Simulation summary

CdSbP [C2] | r2SCAN+rVV10 (remark: without LO-TO splitting) | highest-frequency Γ mode without LO–TO splitting 421 cm-1
Rb4La3CeSe8 [#166] | r2SCAN+rVV10 (remark: without LO-TO splitting) | highest-frequency Γ mode without LO–TO splitting 169 cm-1
FeAsP [#14] | r2SCAN meta-GGA (remark: without LO-TO splitting) | highest-frequency Γ mode without LO–TO splitting 430 cm-1
beta-TeO2 | r2SCAN+rVV10 (remark: without LO-TO splitting) | highest-frequency Γ mode without LO–TO splitting 755 cm-1; vs experimental value: TeO2 (P41212): highest zone-centre phonon = 786 cm⁻¹ (at 85 K, by Raman scattering, on a single crystal)
SmMg2H7 [#92] | r2SCAN meta-GGA (remark: without LO-TO splitting) | highest-frequency Γ mode without LO–TO splitting 1369 cm-1
CaRh2B2 [#70] | r2SCAN meta-GGA (remark: without LO-TO splitting) | highest-frequency Γ mode without LO–TO splitting 796 cm-1
YScWO6 [#163] | r2SCAN meta-GGA (remark: without LO-TO splitting) | highest-frequency Γ mode without LO–TO splitting 811 cm-1
BeGeN2 [#33] | r2SCAN meta-GGA (remark: without LO-TO splitting) | highest-frequency Γ mode without LO–TO splitting 824 cm-1
Bi3ScS6 [P21/m] | r2SCAN+rVV10 (remark: without LO-TO splitting) | highest-frequency Γ mode without LO–TO splitting 329 cm-1
WSb2O6 [#4] | r2SCAN meta-GGA (remark: without LO-TO splitting) | highest-frequency Γ mode without LO–TO splitting 981 cm-1; vs experimental value: WSb2O6 (P-1): highest zone-centre phonon = 884 cm⁻¹ (nanostructure, 295 K, Raman)
Mg(OH)F [#62] | r2SCAN meta-GGA (remark: without LO-TO splitting) | highest-frequency Γ mode without LO–TO splitting 3813 cm-1
Sm2O2S [#164] | r2SCAN meta-GGA (remark: without LO-TO splitting) | highest-frequency Γ mode without LO–TO splitting 446 cm-1
RbNa(NH2)2 [#62] | r2SCAN+rVV10 (remark: without LO-TO splitting) | highest-frequency Γ mode without LO–TO splitting 3409 cm-1
Sr2InRh3O8 [R3m] | r2SCAN meta-GGA (remark: without LO-TO splitting) | highest-frequency Γ mode without LO–TO splitting 611 cm-1
Ag6(AsF6)F6 [#148] | r2SCAN meta-GGA (remark: without LO-TO splitting) | highest-frequency Γ mode without LO–TO splitting 652 cm-1
Ti4Ni2O [#227] | r2SCAN meta-GGA (remark: without LO-TO splitting) | highest-frequency Γ mode without LO–TO splitting 480 cm-1
Mg2Ga2Se5 [#164] | r2SCAN+rVV10 (remark: without LO-TO splitting) | highest-frequency Γ mode without LO–TO splitting 338 cm-1
K2S5 [#19] | r2SCAN+rVV10 (remark: without LO-TO splitting) | highest-frequency Γ mode without LO–TO splitting 501 cm-1
Sr(BF4)(PF6) [P-62m] | r2SCAN meta-GGA (remark: has imaginary modes; without LO-TO splitting) | highest-frequency Γ mode without LO–TO splitting 1127 cm-1
Zr2Se [Pnnm] | r2SCAN meta-GGA (remark: without LO-TO splitting) | highest-frequency Γ mode without LO–TO splitting 249 cm-1
AgBi5S8 [#216] | r2SCAN+rVV10 (remark: without LO-TO splitting) | highest-frequency Γ mode without LO–TO splitting 314 cm-1
CaSnP4O12 [C2/c] | r2SCAN meta-GGA (remark: has imaginary modes; without LO-TO splitting) | highest-frequency Γ mode without LO–TO splitting 1291 cm-1
NaCl-type TmBi | r2SCAN+rVV10 (remark: without LO-TO splitting) | highest-frequency Γ mode without LO–TO splitting 119 cm-1
BaAu2S2 [#141] | r2SCAN+rVV10 (remark: without LO-TO splitting) | highest-frequency Γ mode without LO–TO splitting 355 cm-1
Cu2Cr3TaS8 [#166] | r2SCAN meta-GGA (remark: has imaginary modes; without LO-TO splitting) | highest-frequency Γ mode without LO–TO splitting 412 cm-1
BaSrGeO4 [#11] | r2SCAN meta-GGA (remark: has imaginary modes; without LO-TO splitting) | highest-frequency Γ mode without LO–TO splitting 744 cm-1
Mg2GeI6 [#162] | r2SCAN+rVV10 (remark: without LO-TO splitting) | highest-frequency Γ mode without LO–TO splitting 238 cm-1
SrLu2O4 [#62] | r2SCAN meta-GGA (remark: without LO-TO splitting) | highest-frequency Γ mode without LO–TO splitting 621 cm-1
C8H8Cl2N4Zn [#68] | r2SCAN+rVV10 (remark: without LO-TO splitting) | highest-frequency Γ mode without LO–TO splitting 3206 cm-1
Mg3SnTe4 [P2/c] | r2SCAN+rVV10 (remark: without LO-TO splitting) | highest-frequency Γ mode without LO–TO splitting 239 cm-1
Sr5V3O13 [#176] | r2SCAN meta-GGA (remark: without LO-TO splitting) | highest-frequency Γ mode without LO–TO splitting 903 cm-1
In2V2O7 [#8] | r2SCAN+U (remark: without LO-TO splitting) | highest-frequency Γ mode without LO–TO splitting 791 cm-1